At the SevenNet-l3i5 (machine-learned potential) level, SrAl2TiO6 [I-42m] (remark: without LO-TO splitting) shows an ω_max(Γ) of 801 1/cm.
According to GFN1-xTB (tight binding), Ga3PAs2 [P3m1] (+1.5% (0001) biaxial strain) (remark: without LO-TO splitting) has an ω_max(Γ) of 311 1/cm.
According to LDA, LiPdGa2 [Fm-3m] (at 10 gigapascals) (remark: without LO-TO splitting) has an ω_max(Γ) of 409 1/cm.
According to SevenNet-0 (machine-learned potential), Al2O3 [R3m] (remark: without LO-TO splitting) has an ω_max(Γ) of 776 1/cm. As measured, Al2O3 (corundum, R-3c) has a highest zone-centre phonon of 751 cm⁻¹ (ceramic, Raman backscattering).
According to MACE-MPA-0 (machine-learned potential), TaCrN2 [Imm2] (remark: without LO-TO splitting) has an ω_max(Γ) of 493 1/cm.
According to PBEsol, cubic CaF2 (remark: without LO-TO splitting) has an ω_max(Γ) of 320 1/cm. When CaF2 (Fm-3m) is measured, the highest zone-centre phonon is 320 cm⁻¹ (fluorite, Raman spectroscopy).
At the PET-MAD-S 1.6 (machine-learned potential) level, GeIn2Te4 [R-3m] (remark: without LO-TO splitting) shows an ω_max(Γ) of 158 1/cm.
According to PBEsol, GeSi5 [Imm2] (remark: without LO-TO splitting) has an ω_max(Γ) of 500 1/cm.
At the r2SCAN level, γ-TiAl (remark: without LO-TO splitting) shows an ω_max(Γ) of 312 1/cm.
At the GFN1-xTB (tight binding) level, GaAl6SbAs6 [Cm] (remark: without LO-TO splitting) shows an ω_max(Γ) of 372 1/cm.
At the PET-MAD-S 1.6 (machine-learned potential) level, MgAl [P4/mmm] (remark: without LO-TO splitting) shows an ω_max(Γ) of 296 1/cm.
At the MACE-MPA-0 (machine-learned potential) level, CrTa3N4 [R-3m] (remark: without LO-TO splitting) shows an ω_max(Γ) of 540 1/cm.